{"formula": "Hf4O2AsTe", "sg": "P-6m2", "xc": "r2SCAN+D3(BJ)", "average volume per atom [Å³/atom]": 16.2}
{"formula": "CaAgSI", "sg": "R-3m", "xc": "HSE06+D3", "average volume per atom [Å³/atom]": 27.6}
{"formula": "Na2PtSe2", "sg": "Cmc21", "case": "+2.4% uniaxial strain along [010]", "xc": "DFT (LDA)", "average volume per atom [Å³/atom]": 21.4}
{"formula": "Ni2In", "sg": "Fd-3m", "xc": "SevenNet-l3i5 (machine-learned potential)", "average volume per atom [Å³/atom]": 14.1, "measured": "Ni2In (P63/mmc): volume 12.97 Å³/atom (diffraction)"}
{"formula": "AsSeBr", "sg": "P63mc", "xc": "PET-OMat-S+D3(BJ) (machine-learned potential)", "average volume per atom [Å³/atom]": 25.6}
{"formula": "Ag2ScGaSSe3", "sg": "P1", "xc": "DFT (LDA)", "average volume per atom [Å³/atom]": 23.8}
{"formula": "BaTl2S2Se2", "sg": "Cccm", "xc": "DFT (PBEsol)", "average volume per atom [Å³/atom]": 29.7}
{"formula": "CuAlSeTe", "sg": "I212121", "xc": "PBEsol+D3(BJ)", "average volume per atom [Å³/atom]": 23.3}
{"formula": "Ta4Rh3Au5", "sg": "Cm", "xc": "PET-OMat-S (machine-learned potential)", "average volume per atom [Å³/atom]": 16.7}
{"formula": "Mg2TaAlB8", "sg": "P6/mmm", "xc": "DFT (r2SCAN)", "average volume per atom [Å³/atom]": 9.1}
{"formula": "thortveitite-type In2Ge2O7", "sg": "C2/m", "xc": "SCAN+rVV10", "average volume per atom [Å³/atom]": 12.9, "measured": "volume 12.73 Å³/atom (300 K, diffraction)"}
{"formula": "BaPt2Li4", "sg": "I4/mmm", "xc": "vdW-DF-cx", "average volume per atom [Å³/atom]": 17.3}